DFT results

Formula; Symmetry; Case; Theory; Remark; Result; experiment
Rh7 V3; C2/m; -; GGA-PBEsol; -; bulk modulus B 277 GPa; -
La3 Mg4; I4/mmm; (1 0 1) surface, slab thickness = 10.3 Å; r2SCAN-L; doubtful: it includes the strain energy of another functional's geometry; surface energy 0.81 J/m^2; -
Te2 W1; P6̄m2; -; HISS; doubtful; hole effective mass (harmonic mean over directions) 0.504 m0; -
Br3 Cu1 K2; Pnma; neutral point defect Va_K (7-fold site), 48-atom supercell; optB88-vdW; -; "M_tot per cell 0.972 μB; max. atomic spin moment ms 0.102 μB"; -
Ge3 Si3 Ta2 W1; C2; -; r²SCAN; -; average DOS within approximately ±0.2 eV of the Fermi level 0.243 states/eV per atom; -
Y6In2N; Fm-3m; Ge substituting for In, 1 in 8; r²SCAN; doubtful; ΔE_sub 0.24 eV; -
Br1 K1 O3; R3m; -; r²SCAN; -; volume 16.8 Å^3/atom; volume = 16.95 Å³/atom (diffraction)
Cd1 O4 Zn3; I4̄2m; -; GGA-PBEsol; -; "C33 149.7 GPa; C44 50.94 GPa; Poisson's ratio νH in the Hill approximation 0.390; longitudinal sound velocity vl (polycrystalline) 5.385 km/s; transverse sound velocity vt of the polycrystalline aggregate 2.289 km/s; Debye temperature from elastic constants 330.1 K"; -
Mg1 Pb2 Se4 Sn1; C2/m; (0 1 0) surface, slab thickness = 10.4 Å; r²SCAN; -; "mean nearest-neighbour (NN) spacing 2.736 Å; film thickness (nucleus to nucleus) 8.678 Å; closest atom–atom distance 2.552 Å"; -
Al4 Co5 W1; P4/mmm; (1 1 0) surface, slab thickness = 5.9 Å; r²SCAN; -; average DOS within approximately ±0.2 eV of the Fermi level 0.776 states/eV per atom; -
Au3 Hf2 Rh1; P4mm; neutral point defect Rh_Au (next to 5 Au and 5 Hf), 24-atom supercell; optB88-vdW; -; average DOS within approximately ±0.4 eV of the Fermi level 0.393 states/eV per atom; -
Te3 Tl2; C2/c; (0 1 0) surface, slab thickness = 12.9 Å; GGA-PBEsol; -; electron affinity χ 4.13 eV; -
Cu2 Nb1; P6/mmm; (112̄0) surface, slab thickness = 10.6 Å; HSE06; doubtful: it includes the strain energy of another functional's geometry; surface energy 2.26 J/m^2; -
HfPtPdCu; I-4m2; neutral Pd-on-Pt antisite, 32-atom cell, from the pure elements; r²SCAN; -; energy of formation 0.59 eV; -
thortveitite-type Y₂Si₂O₇; -; point defect Cr_Si, with 16.7% chromium; r²SCAN; -; "M_tot per cell 2 μB; max. atomic spin moment ms 1.588 μB"; -
scheelite-type ZrSiO₄; -; point defect Zn_Si, 1 of 8 replaced; r²SCAN; -; ΔE_sub 8.40 eV; -
In2 Li2 S1 Te3; C2; point defect Bi_Te (site 1 of 2), 1 of 12 replaced; r²SCAN; -; "M_tot per cell 1 μB; max. atomic spin moment ms 0.390 μB"; -
Pd2 Se3 Tl1; P3̄m1; point defect Pb_Tl, 1 of 6 replaced; HSE06; doubtful; calculated widest band gap in the vicinity of the Fermi level 0.570 eV; -
Pb3O4; P42/mbc; -; MACE-MPA-0 (machine-learned potential); -; volume 19.7 Å^3/atom; volume = 18.20 Å³/atom (293 K, diffraction)
Mg1 Rh1 Si2; Cmcm; neutral point defect Va_Si, 32-atom supercell; r2SCAN+SOC; -; average DOS within approximately ±0.4 eV of the Fermi level 0.273 states/eV per atom; -
Nb4VIr5; P4/mmm; (110) surface, 4.0 Å film; HSE06; doubtful: it includes the strain energy of another functional's geometry; surface energy 2.96 J/m^2; -
Cd1 La1 Pd1; P31m; neutral point defect Va_Cd, 27-atom supercell; HSE06; -; average DOS within approximately ±0.4 eV of the Fermi level 0.604 states/eV per atom; -
Ca1 O3 Zn2; P3m1; point defect Fe_Zn (site 2 of 2), 1 of 8 replaced; HSE06; doubtful: the moment doesn't fit the electron count, so bands are partly filled on this k-mesh; "calculated widest band gap in the vicinity of the Fermi level 2.437 eV; calculated gap between the highest occupied and lowest unoccupied levels 0.000 eV; M_tot per cell 4.254 μB; max. atomic spin moment ms 3.763 μB"; -
1T-ZrTe₂; -; point defect Fe_Zr, 1 of 9 replaced; MACE-MPA-0 (machine-learned potential); doubtful: it includes the strain energy of another functional's geometry; ΔE_sub 3.28 eV; -
CuIn2Se3Cl; P1; -; GGA-PBEsol; -; "calculated widest band gap in the vicinity of the Fermi level 0.573 eV; calculated gap between the highest occupied and lowest unoccupied levels 0.573 eV"; -
Cd2Hg2SeTe3; P-4m2; Ag substituting for Hg, 1 in 8; GGA-PBEsol; -; ΔE_sub 0.52 eV; -
Bi2 Pd1; Fm3̄m; (1 1 0) surface, slab thickness = 7.2 Å; MGGAC; -; E_vac − EF 4.36 eV; -
Ca1 Ge1 Ir2 Ti1; I4̄m2; (1 0 0) surface, slab thickness = 4.0 Å; mBEEF; -; calculated band-gap energy 0.00 eV; -
Ge1 Ni1 Zr1; Pnma; (0 1 0) surface, slab thickness = 7.7 Å; GGA-PBEsol; -; surface energy 2.35 J/m^2; -
Hf2ZrSn2Se10; P-1; neutral Sn vacancy, 30-atom cell; rVV10; -; "average nearest-neighbor outward relaxation at the defect site -0.180 Å; largest host-atom relaxation distance 0.961 Å"; -
Ag1 Au2; Fddd; point defect Cd_Ag, 1 of 8 replaced; r²SCAN; -; ΔE_sub -0.41 eV; -
C1 N3 Nb2 Ti2; P4/mmm; (1 1 0) surface, slab thickness = 4.3 Å; PBEsol+DMFT; -; calculated band-gap energy 0.00 eV; -